DFT results

Task: estimate the MACE-MPA-0 (machine-learned potential) result for HfZrO4 (HZO) [Pmmn, #59] ((001) biaxial strain, ε = +2.4%).
Answer: strain energy 21.45 meV/atom and mean in-plane stress σ∥ (positive = tensile) 12.03 GPa

Q: What does DFT-PBE give for monoclinic tungsten(VI) oxide [P2_1/c, #14] (pressurized to 2 GPa) (remark: doubtful)?
A: The average electron effective mass is 0.52 m_e.
Experimentally, WO3 (P21/c) at ambient pressure has an electron mass of 0.9 m_e (298 K, approximate value).

Q: What does DFT-PBEsol give for Se (selenium) [P3_121, #152]?
A: The B0 is 29 GPa.
Measurements on it find a bulk modulus of 9.1 GPa (hexagonal, 298 K).

Task: estimate the GFN1-xTB (tight binding) result for B2Al5P2As5 [R3m].
Answer: cell volume per atom 19.1 Å³/atom

Q: What does PBE+D3 give for zinc blende aluminum nitride ((110) biaxial strain, ε = -0.8%)?
A: The cell volume per atom is 10.3 Å³/atom.
Experiment gives unstrained AlN (P63mc) a volume of 10.43 Å³/atom (diffraction).

Task: estimate the DFT-PBEsol result for BaSrBi4O12 [P2/m, #10].
Answer: density ρ 6.928 g/cc, average distance from each atom to its closest neighbor 2.173 Å, unit-cell parameter a 5.551 Å, b lattice parameter 9.683 Å, c 5.586 Å and angle β between the conventional lattice vectors a and c 90.04 °

Task: estimate the DFT-PBEsol result for Mg6SnAs [Amm2, #38].
Answer: cell volume per atom 22.0 Å³/atom

Q: What does DFT (r2SCAN) give for TiHf2NbO8 [P2, #3] (+1.5% uniaxial strain parallel to [010]) (remark: doubtful: the average over energy may be far from the value at the Fermi level itself, and can even change the other way)?
A: The density of states within about 0.4 eV of the Fermi energy is 0.220 states/eV per atom and the spin polarization ratio near the Fermi energy is 81.55 %.

Q: What does optB88-vdW give for Sr2RuNbO6 [I4/m, #87] ((001) biaxial strain, ε = -3%)?
A: The magnetic moment is 0.10 Bohr magnetons per atom.

Task: estimate the PBE0@PBE result for BaSrHf2O6 [P4/mmm, #123].
Answer: calculated minimum direct band gap 6.408 eV

Q: What does SevenNet-0 (machine-learned potential) give for KLaZr2O6 [Amm2] (remark: without LO-TO splitting)?
A: The highest-frequency Γ mode without LO–TO splitting is 732 cm-1.

Task: estimate the AM05 result for ZB gallium(III) arsenide.
Answer: cell volume per atom 23.3 Å³/atom
In experiments on it, the volume is 22.59 Å³/atom (diffraction).

Task: estimate the DFT (LDA) result for Cs2RbTaS8 [I-42m, #121].
Answer: calculated bandgap energy 0.78 eV

Task: estimate the DFT-PBE result for Nb5N6 [P6_3/mcm, #193] ((11-20) biaxial strain, ε = -2%) (remark: doubtful).
Answer: density of states within about 0.4 eV of the Fermi energy 0.276 states/eV per atom

Task: estimate the PBEsol+D3(BJ) result for Sr3AsSb [Pm-3m, #221] (pressurized to 1 GPa).
Answer: cell volume per atom 35.7 Å³/atom

Task: estimate the SevenNet-l3i5 (machine-learned potential) result for MnAlPb [P4/nmm, #129].
Answer: heat of formation 0.06 eV atom⁻¹

Q: What does vdW-DF-cx give for SnGe3Se4 [Pm, #6]?
A: The energy relative to the Cm ordering is -0.091 meV/atom.

Q: What does DFT-PBEsol give for SrMoO2S [P4/mmm, #123]?
A: The unit-cell parameter a is 3.970 Å, the c is 4.848 Å, the density ρ is 5.380 g/cc and the average distance from each atom to its closest neighbor is 2.237 Å.

Task: estimate the DFT (r2SCAN) result for cubic Laves phase ThRu2 ((001) biaxial strain, ε = +1%) (remark: doubtful: the average over energy may be far from the value at the Fermi level itself, and can even change the other way).
Answer: density of states within about 0.2 eV of the Fermi energy 1.178 states/eV per atom

Task: estimate the WC result for Pd4SiGe3 [I4mm, #107].
Answer: density of states within about 0.2 eV of the Fermi energy 0.258 states/eV per atom

Task: estimate the RPBE result for zinc blende indium(III) arsenide [F-43m, #216].
Answer: cell volume per atom 30.7 Å³/atom
Experimentally, it has a volume of 27.79 Å³/atom (diffraction).

Task: estimate the DFT-PBE result for NiCu3Al4 [P4/mmm, #123] ((110) biaxial strain, ε = +1.5%).
Answer: calculated bandgap energy 0.00 eV

Q: What does DFT-PBEsol give for SiGe [R-3m, #166] ((0001) biaxial strain, ε = +0.5%)?
A: The unit-cell parameter a is 3.952 Å, the c is 19.18 Å, the density ρ is 3.868 g/cc, the average distance from each atom to its closest neighbor is 2.381 Å, the smallest first-neighbour distance of germanium is 2.415 Å and the longest center-to-vertex distance in the Ge coordination polyhedron is 2.464 Å.

Task: estimate the DFT (LDA) result for Au4In7Sb [Amm2] (at 4 GPa).
Answer: cell volume per atom 22.0 Å³/atom

Q: What does DFT-PBEsol give for ZrVSe4 [Pc, #7] ((001) biaxial strain, ε = -3.6%)?
A: The density of states within about 0.4 eV of the Fermi energy is 0.367 states/eV per atom, the spin polarization ratio near the Fermi energy is 62.87 %, the maximum site-projected spin moment is 1.099 Bohr magnetons, the strain energy is 21.66 meV/atom and the mean in-plane stress σ∥ (positive = tensile) is -4.603 GPa.

Task: estimate the DFT-PBEsol result for TiTaGe2 [Pmm2, #25] ((001) biaxial strain, ε = +3.6%).
Answer: cell volume per atom 16.6 Å³/atom

Q: What does Stillinger-Weber (force field) give for Cd6S3Se2Te [P3m1, #156]?
A: The C44 is 30.18 GPa, the isotropic Poisson ratio (VRH) is 0.255, the vL (polycrystal) is 4.260 km s⁻¹, the isotropic aggregate VS is 2.444 km s⁻¹ and the θD from the mean sound velocity is 268.9 K.

Q: What does EAM (force field) give for L12 Au3Cu ((001) biaxial strain, ε = +0.5%)?
A: The cell volume per atom is 15.7 Å³/atom.
Experiment gives unstrained Au3Cu (Pm-3m) a volume of 15.76 Å³/atom (diffraction).

Task: estimate the DFT-PBE result for hexagonal close-packed aluminum.
Answer: lowest optical-branch frequency at the BZ center (negative for an imaginary mode) 131.5 cm-1

Task: estimate the DFT-PBEsol result for GaVO4 [Cmmm] (at 10 GPa).
Answer: cell volume per atom 9.4 Å³/atom

Task: estimate the DFT-PBE result for RhCo3 [Cmmm, #65].
Answer: cell volume per atom 12.0 Å³/atom

Task: estimate the mBJ result for CdZnSeTe [P3m1, #156].
Answer: calculated bandgap energy 1.15 eV